Calculated properties

* InAlO3 (space group R32): LDA computed E<sub>gap</sub> 2.53 eV
* trigonal ordered Al<sub>0.5</sub>Ga<sub>0.5</sub>N (space group P3m1, #156): HSE06@PBE computed E<sub>gap</sub> 4.21 eV
* monoclinic HfTi<sub>7</sub>Si<sub>7</sub>Ge (space group Pm, #6), under an applied pressure of 4.5 GPa: PBEsol computed E<sub>gap</sub> 0.00 eV
* trigonal Pt<sub>7</sub>Ge<sub>2</sub>Si<sub>2</sub> (space group P3m1, #156): WC computed E<sub>gap</sub> 0.00 eV
* trigonal Ga<sub>2</sub>AlAs<sub>2</sub>Sb (space group P3m1, #156), uniaxial [11-20] strain of +0.5%: PBE0+D3(BJ)-ATM computed E<sub>gap</sub> 1.25 eV
* Mg6Zn2AlN (space group P4/mmm): PBE+D3 computed E<sub>gap</sub> 0.00 eV
* PbZrTe3 (space group P4mm): SCAN computed E<sub>gap</sub> 0.37 eV
* Cr4S3OBr4, sheet, +1% biaxial strain in its plane: HSE03 (remark: doubtful: the step to a band edge, which was taken from another method's bands, may not hold here) computed E<sub>gap</sub> 1.73 eV
* tetragonal Pt<sub>2</sub>NCl (space group P-4m2, #115), -0.8% (001) biaxial strain: PBE computed E<sub>gap</sub> 0.00 eV
* hexagonal ordered Ge<sub>0.5</sub>Si<sub>0.5</sub>O<sub>2</sub> (space group P-6m2, #187): HSE06@PBE computed E<sub>gap</sub> 6.23 eV
* hexagonal TiCuSn (space group P6<sub>3</sub>mc, #186), under +1.5% shear between [1-100] and [11-20]: PBEsol computed E<sub>gap</sub> 0.00 eV
* rhombohedral In<sub>2</sub>Ga<sub>3</sub>PSb<sub>4</sub> (space group R3m, #160): rSCAN computed E<sub>gap</sub> 0.00 eV
* trigonal ordered Si<sub>0.5</sub>Sn<sub>0.5</sub> (space group P3m1, #156): HSE06 computed E<sub>gap</sub> 1.00 eV
* orthorhombic NbW<sub>5</sub> (space group Cmmm, #65), under an applied pressure of 3 GPa: PBEsol computed E<sub>gap</sub> 0.00 eV
* monoclinic ordered Ta<sub>0.5</sub>Nb<sub>0.5</sub>O<sub>2</sub> (space group P2<sub>1</sub>/c, #14), uniaxial [100] strain of +1.5%: PBEsol computed E<sub>gap</sub> 0.00 eV
* InGaAl2S6 (space group R3): HSE06@PBE computed E<sub>gap</sub> 2.10 eV
* trigonal ordered PtS<sub>1.5</sub>Se<sub>0.5</sub> (space group P3m1, #156): HSE06@PBE computed E<sub>gap</sub> 0.96 eV
* trigonal AlNO<sub>4</sub> (space group P3<sub>1</sub>21, #152): r2SCAN computed E<sub>gap</sub> 5.96 eV
* hexagonal Ni<sub>3</sub>CuIn<sub>2</sub> (space group P-6m2, #187), under an applied pressure of 6 GPa: PBE computed E<sub>gap</sub> 0.00 eV
* monoclinic PbSi<sub>3</sub>CGe<sub>3</sub> (space group Cm, #8): LAK computed E<sub>gap</sub> 0.19 eV
* monoclinic FeNiBP (space group Pm, #6), under an applied pressure of 8 GPa: PBEsol computed E<sub>gap</sub> 0.00 eV
* HfZr (space group P-6m2), at 6 GPa: r2SCAN+SOC computed E<sub>gap</sub> 0.00 eV
* orthorhombic HfTaTiO<sub>6</sub> (space group Imm2, #44): r2SCAN+rVV10 (remark: doubtful: the run may have ended in a false, metastable or unconverged electronic or spin state) computed E<sub>gap</sub> 0.00 eV
* SnGeBi<sub>4</sub>Te<sub>8</sub>, nanosheet: HSE06@PBE computed E<sub>gap</sub> 0.54 eV
* Mn2TiMoO7 (space group Cm), fixed Mn2GeMoO7 cell: PBEsol+U computed E<sub>gap</sub> 1.17 eV
* HfTi2IrSi4 (space group Pm), +3% biaxial strain in the (001) plane: PBEsol computed E<sub>gap</sub> 0.00 eV
* monoclinic Ni<sub>3</sub>Au<sub>2</sub>Ag<sub>3</sub>Sn<sub>4</sub> (space group P2/m, #10): r2SCAN+rVV10 computed E<sub>gap</sub> 0.00 eV
* cubic antiperovskite Ca<sub>3</sub>NBi: GLLB-SC computed E<sub>gap</sub> 1.56 eV
* cubic Hf<sub>3</sub>CrN<sub>4</sub> (space group Pm-3m, #221): PBEsol computed E<sub>gap</sub> 0.00 eV
* rhombohedral In<sub>2</sub>PCl (space group R3m, #160): PBE+D3(BJ) computed E<sub>gap</sub> 1.22 eV
* tetragonal Fe<sub>2</sub>As (space group P4/nmm, #129): WC computed E<sub>gap</sub> 0.00 eV [lab value: band gap 0 eV (metallic, no gap)]
* rhombohedral Sc<sub>3</sub>InAlN<sub>5</sub> (space group R3m, #160), (0001)-plane biaxial strain: +3%, cell clamped out of plane: PBEsol computed E<sub>gap</sub> 0.60 eV